Calculated properties

MACE-MPA-0 (machine-learned potential) predicts that AgAuIn4 (P-6m2) has a cell volume per atom of 24 Å³ per atom.
rev-vdW-DF2 predicts that NbTiSnS6 (P3m1) has a cell volume per atom of 20 Å³ per atom.
MACE-MPA-0 (machine-learned potential) predicts that Fe4TiSi3 (P4/mmm) has a cell volume per atom of 11 Å³ per atom.
r2SCAN+rVV10 predicts that cassiterite (SnO2) (biaxial ε_∥ = +3%, (100) plane) has a cell volume per atom of 12 Å³ per atom. Experimentally, unstrained SnO2 (P42/mnm) has a volume of 11.91 Å³/atom (diffraction).
MACE-MPA-0 (machine-learned potential) gives VSe (P6_3/mmc) (biaxial ε_∥ = +2.4%, (10-10) plane) (remark: not the ground state) a cell volume per atom of 18 Å³ per atom. Experiment gives unstrained VSe (P63/mmc) a volume of 16.59 Å³/atom (diffraction).
optB88-vdW gives La2GeBr2 (R-3m) a cell volume per atom of 34 Å³ per atom.
PET-OMat-S (machine-learned potential) gives Ta7Mo (R-3m) (uniaxial [1-100] strain of +2.4%) a cell volume per atom of 18 Å³ per atom.
DFT (r2SCAN) predicts that ordered Ta1.5Nb1.5Pt (Pmm2) has a cell volume per atom of 17 Å³ per atom.
optB88-vdW gives Hf5MoIr4 (P4/mmm) a cell volume per atom of 18 Å³ per atom.
PET-OMat-S (machine-learned potential) gives CaScAl6 (P4/mmm) (-3% biaxial strain in the (001) plane) a cell volume per atom of 18 Å³ per atom.
r2SCAN+rVV10 gives SnBiS (C2/m) a cell volume per atom of 30 Å³ per atom.
PET-MAD-S 1.6 (machine-learned potential) gives CaYSe2 (R-3m) (+4.5% biaxial strain in the (0001) plane) a cell volume per atom of 26 Å³ per atom.
r2SCAN+D3(BJ) gives XeC2O4F2 (C2/m) (pressure: 1 GPa) a cell volume per atom of 16 Å³ per atom.
r2SCAN+rVV10 gives HfSn3S7Te (P3m1) a cell volume per atom of 24 Å³ per atom.
DFT (r2SCAN) predicts that Ca3SiO (Pnma) (+1% biaxial strain in the (010) plane) has a cell volume per atom of 21 Å³ per atom. Experiment gives unstrained Ca3SiO (Pnma) a volume of 20.98 Å³/atom (diffraction).
hybrid DFT (HSE06) predicts that ordered Cd0.2Zn0.8O (I4/mmm) (biaxial ε_∥ = +2%, (001) plane) has a cell volume per atom of 11 Å³ per atom.
SevenNet-0 (machine-learned potential) gives Ti3B2O (Immm) a cell volume per atom of 11 Å³ per atom.
hybrid DFT (HSE06) predicts that Zr2N2Te (Immm) (+1% biaxial strain in the (001) plane) has a cell volume per atom of 20 Å³ per atom.
hybrid DFT (HSE06) predicts that Hf2TiNi4Ge4 (Immm) (+1.6% uniaxial strain along [010]) has a cell volume per atom of 14 Å³ per atom.
DFT (r2SCAN) predicts that IrB2 (Pmmn) (pressure: 20 GPa) has a cell volume per atom of 9 Å³ per atom.
DFT (r2SCAN) gives Na2FeC5N6H4O3 (Pnnm) (-2% biaxial strain in the (001) plane) a cell volume per atom of 13 Å³ per atom. Experiment gives unstrained Na2FeC5N6H4O3 (Pnnm) a volume of 13.47 Å³/atom (100 K, diffraction).
DFT (PBEsol) predicts that SrMg2Nb2O8 (R3m) has a cell volume per atom of 14 Å³ per atom.
MACE-MPA-0 (machine-learned potential) predicts that Ta2Mo3C2N3 (P3m1) has a cell volume per atom of 11 Å³ per atom.
Stillinger-Weber (force field) predicts that ordered Cd0.4Zn0.6S0.6Se0.4 (R3m) (uniaxial [0001] strain of +1.6%) has a cell volume per atom of 23 Å³ per atom.
DFT (PBEsol) predicts that elpasolite Cs2NaYbF6 has a cell volume per atom of 18 Å³ per atom.
DFT (r2SCAN) predicts that Ni5CuSi4 (P4/mmm) has a cell volume per atom of 11 Å³ per atom.
DFT (r2SCAN) gives CsCuF6 (R-3) a cell volume per atom of 16 Å³ per atom.
DFT (r2SCAN) gives Mn14CrCo (P4/mmm) a cell volume per atom of 10 Å³ per atom.
rVV10 gives ordered GaTeCl0.5Br0.5 (P1) (P1 ordered phase) a cell volume per atom of 32 Å³ per atom.
SevenNet-0 (machine-learned potential) predicts that Ta2Au9Ni (P4/mmm) has a cell volume per atom of 17 Å³ per atom.
MACE-MPA-0 (machine-learned potential) predicts that UAs2O6 (P-3m1) has a cell volume per atom of 12 Å³ per atom.
DFT (r2SCAN) predicts that AgCu (R-3m) has a cell volume per atom of 15 Å³ per atom.